Computed values

Within DFT-r2SCAN, GaAl3AsSb3 (R3m, rhombohedral) (uniaxial strain ∥ [1-100]: +1.5%) is found to have a lattice constant a of 4.318 Å, a lattice constant c of 41.78 Å, a density of 4.406 g/cm³, a mean distance to the nearest neighbour of 2.591 Å, a shortest distance from Ga to its first shell of neighbours of 2.638 Å and a longest distance from Ga to its first shell of neighbours of 2.649 Å. Within DFT-r2SCAN, BaPdCuGa intermetallic (R3m, rhombohedral) (-3% isotropic strain within the (0001) plane) is found to have a lattice constant a of 4.258 Å, a lattice constant c of 17.17 Å, a density of 6.969 g/cm³, a mean distance to the nearest neighbour of 2.688 Å, a shortest distance from Pd to its first shell of neighbours of 2.506 Å and a longest distance from Pd to its first shell of neighbours of 2.615 Å. In the lab, unstrained Eu2O2Se (P-3m1) shows a = 3.902 Å (single crystal, 100 K, single-crystal X-ray diffraction). Eu2O2Se (P-3m1, trigonal) (uniaxial strain ∥ [11-20]: -1%) was studied in DFT-PBEsol, where its lattice constant a equals 3.870 Å, its lattice constant c equals 6.951 Å, its density equals 7.697 g/cm³, its mean distance to the nearest neighbour equals 2.436 Å, its shortest distance from Eu to its first shell of neighbours equals 2.293 Å and its longest distance from Eu to its first shell of neighbours equals 2.328 Å. HfTa2Pt2S10 (hafnium tantalum platinum sulfide) (C2/m, monoclinic) was studied in r2SCAN+D3(BJ), where its lattice constant a equals 13.07 Å, its lattice constant b equals 3.479 Å, its lattice constant c equals 13.26 Å, its density equals 6.901 g/cm³, its mean distance to the nearest neighbour equals 2.412 Å and its β of the conventional cell equals 93.14 °. RbLiSnCl6 (rubidium lithium tin chloride) (P312, trigonal) (at 3 GPa) was studied in DFT-r2SCAN, where its lattice constant a equals 6.380 Å, its lattice constant c equals 6.649 Å, its density equals 3.003 g/cm³, its mean distance to the nearest neighbour equals 2.509 Å, its shortest distance from Sn to its first shell of neighbours equals 2.433 Å and its longest distance from Sn to its first shell of neighbours equals 2.433 Å. Experiment gives V2GaC (P63/mmc) a density of 6.39 g/cm³ (theoretical density from lattice parameters). Within DFT-r2SCAN, V2GaC (vanadium gallium carbide) (R3m, rhombohedral) is found to have a lattice constant a of 2.899 Å, a lattice constant c of 19.38 Å, a density of 6.485 g/cm³, a mean distance to the nearest neighbour of 2.178 Å and a shortest distance from Ga to another atom of 2.688 Å. Within r2SCAN+D3(BJ), Ca2CdIBr5 (Cm, monoclinic) (uniaxial strain ∥ [010]: -1.2%) is found to have a lattice constant a of 14.71 Å, a lattice constant b of 4.134 Å, a lattice constant c of 9.857 Å, a density of 4.086 g/cm³, a mean distance to the nearest neighbour of 2.864 Å and a shortest distance from Cd to its first shell of neighbours of 2.809 Å. HfZrS3Se (Pm, monoclinic) was studied in HSE06+D3, where its lattice constant a equals 6.115 Å, its lattice constant b equals 3.669 Å, its lattice constant c equals 6.348 Å, its density equals 5.187 g/cm³, its mean distance to the nearest neighbour equals 2.556 Å and its mean distance from Hf to its 6 nearest neighbours equals 2.574 Å. Within DFT-r2SCAN, Ag2CuGaF6 (C2/m) is found to have a lattice constant a of 6.732 Å, a lattice constant b of 8.553 Å, a lattice constant c of 4.976 Å, a density of 5.683 g/cm³, a mean distance to the nearest neighbour of 1.940 Å and a β of the conventional cell of 109.2 °. Experimentally, VIr (Cmmm) has a = 5.791, b = 6.756, c = 2.796 Å (diffraction, on the paper's own axes). Within DFT-r2SCAN, orthorhombic VIr (uniaxial strain ∥ [010]: -2.4%) is found to have a lattice constant a of 5.807 Å, a lattice constant b of 6.566 Å, a lattice constant c of 2.824 Å, a density of 15.00 g/cm³, a mean distance to the nearest neighbour of 2.476 Å and a shortest distance from Ir to its first shell of neighbours of 2.617 Å. Within DFT-HSE06, Cs2TlIrCl6 (cesium thallium iridium chloride) (Fm-3m, cubic) is found to have a lattice constant a of 10.81 Å, a density of 4.602 g/cm³ and a mean distance to the nearest neighbour of 2.723 Å. Cd5S2Te3 (Imm2, orthorhombic) was studied in DFT-HSE06, where its lattice constant a equals 4.441 Å, its lattice constant b equals 22.35 Å, its lattice constant c equals 6.246 Å, its density equals 5.404 g/cm³, its mean distance to the nearest neighbour equals 2.664 Å and its mean distance from Cd to its 4 nearest neighbours equals 2.728 Å. Within DFT-r2SCAN, Mg2Cd3Se2Te3 (Imm2) (at 2 GPa) is found to have a lattice constant a of 4.436 Å, a lattice constant b of 4.438 Å, a lattice constant c of 31.02 Å, a density of 5.039 g/cm³ and a mean distance to the nearest neighbour of 2.674 Å. Within DFT-r2SCAN, SrCaIr4Ge4 (Cmmm) is found to have a lattice constant a of 5.910 Å, a lattice constant b of 10.56 Å, a lattice constant c of 5.912 Å, a density of 10.69 g/cm³, a mean distance to the nearest neighbour of 2.613 Å and a shortest distance from Ge to its first shell of neighbours of 2.455 Å. Mo4AlGeC2 (P-6m2) was studied in DFT-r2SCAN, where its lattice constant a equals 3.072 Å, its lattice constant c equals 12.99 Å, its density equals 7.936 g/cm³ and its mean distance to the nearest neighbour equals 2.272 Å. Experimentally, Pt3In (yixunite, Pm-3m) has a density of 18.33 g/cm³ (given as specific gravity). Within DFT-r2SCAN, Pt3In intermetallic (Cmmm, orthorhombic) is found to have a lattice constant a of 5.665 Å, a lattice constant b of 7.532 Å, a lattice constant c of 3.059 Å, a density of 17.81 g/cm³ and a mean distance to the nearest neighbour of 2.809 Å. Sc2RuAg2 intermetallic (I4/mmm, tetragonal) was studied in DFT-PBEsol, where its lattice constant a equals 3.298 Å, its lattice constant c equals 15.82 Å, its density equals 7.851 g/cm³, its mean distance to the nearest neighbour equals 2.783 Å and its mean distance from Ru to its 8 nearest neighbours equals 2.770 Å. Measurements on CS2 (Cmce) find a = 6.344, b = 5.524, c = 8.997 Å (single crystal, 143 K, single-crystal X-ray diffraction, on the paper's own axes). Measurements on CS2 (Cmce) at ambient pressure find a density of 1.554 g/cm³. carbon disulfide (CS2) (Cmce, orthorhombic) (at 6 GPa) was studied in HSE06+D3, where its lattice constant a equals 5.469 Å, its lattice constant b equals 4.898 Å, its lattice constant c equals 8.501 Å, its density equals 2.220 g/cm³, its mean distance to the nearest neighbour equals 1.537 Å and its shortest distance from C to its first shell of neighbours equals 1.537 Å. Within DFT-HSE06, Cd5ZnSSe5 (R3, rhombohedral) (+1% isotropic strain within the (0001) plane) is found to have a lattice constant a of 7.460 Å, a lattice constant c of 20.68 Å, a density of 5.271 g/cm³, a mean distance to the nearest neighbour of 2.544 Å, a shortest distance from Cd to its first shell of neighbours of 2.548 Å and a longest distance from Cd to its first shell of neighbours of 2.680 Å. Ba3Zn2P4 (barium zinc phosphide) (C2/m, monoclinic) was studied in DFT-r2SCAN, where its lattice constant a equals 16.58 Å, its lattice constant b equals 4.370 Å, its lattice constant c equals 7.043 Å, its density equals 4.744 g/cm³, its mean distance to the nearest neighbour equals 2.674 Å and its β of the conventional cell equals 113.9 °. PtIr2Cu3 intermetallic (P-6m2, hexagonal) was studied in DFT-r2SCAN, where its lattice constant a equals 2.674 Å, its lattice constant c equals 12.93 Å, its density equals 15.98 g/cm³, its mean distance to the nearest neighbour equals 2.642 Å, its shortest distance from Pt to its first shell of neighbours equals 2.674 Å and its longest distance from Pt to its first shell of neighbours equals 2.676 Å. VAu4 intermetallic (Fmmm, orthorhombic) was studied in DFT-r2SCAN, where its lattice constant a equals 4.027 Å, its lattice constant b equals 4.030 Å, its lattice constant c equals 20.51 Å, its density equals 16.75 g/cm³, its mean distance to the nearest neighbour equals 2.784 Å and its mean distance from Au to its 12 nearest neighbours equals 2.889 Å. In4Se3S (R3m, rhombohedral) (-1% isotropic strain within the (0001) plane) was studied in r2SCAN+D3(BJ), where its lattice constant a equals 3.945 Å, its lattice constant c equals 50.51 Å, its density equals 5.328 g/cm³, its mean distance to the nearest neighbour equals 2.604 Å, its shortest distance from S to its first shell of neighbours equals 2.540 Å and its longest distance from S to its first shell of neighbours equals 2.540 Å. In the lab, YGe (Cmcm) shows a = 4.262, b = 10.694, c = 3.941 Å (powder, diffraction, on the paper's own axes). CrB-type YGe (Cmcm, orthorhombic) (-0.8% isotropic strain within the (001) plane) was studied in DFT-r2SCAN, where its lattice constant a equals 4.246 Å, its lattice constant b equals 10.65 Å, its lattice constant c equals 3.978 Å, its density equals 5.966 g/cm³, its mean distance to the nearest neighbour equals 2.817 Å and its shortest distance from Ge to its first shell of neighbours equals 2.687 Å.